DFT results

At the DFT-PBE level, NbGa$_2$ intermetallic [P6/mmm, #191] shows a volume of 16.5 Å³/atom.
According to MACE-MPA-0 (machine-learned potential), Hg$_2$SeTe [R3m, #160] has a volume of 34.1 Å³/atom.
According to DFT-PBE, Mg$_5$S$_2$Se$_2$Te [I$\bar{4}$m2, #119] has a volume of 26.6 Å³/atom.
At the DFT (r2SCAN) level, calcium (Ca) [I4/mmm, #139] shows a volume of 43.4 Å³/atom. Measurements on Ca (Fm-3m) find a volume of 43.93 Å³/atom (298 K, diffraction).
At the PET-MAD-S 1.6+D3(BJ) (machine-learned potential) level, the scandium indium gallium nitride ScIn$_2$GaN$_4$ [Cm, #8] shows a volume of 14.1 Å³/atom.
According to MACE-MPA-0+D3(BJ) (machine-learned potential), the strontium magnesium nitride SrMg$_2$N$_2$ [P$\bar{3}$m1, #164] ((0001) biaxial strain, ε = -2.4%) has a volume of 13.7 Å³/atom.
At the PBE+U level, GeHfO$_4$ [F$\bar{4}$3m, #216] shows a volume of 25.8 Å³/atom. Measurements on GeHfO4 (I41/a) find a volume of 10.34 Å³/atom (diffraction).
At the DFT-PBEsol level, Ag$_2$NiSn intermetallic [Fm$\bar{3}$m, #225] shows a volume of 16.4 Å³/atom.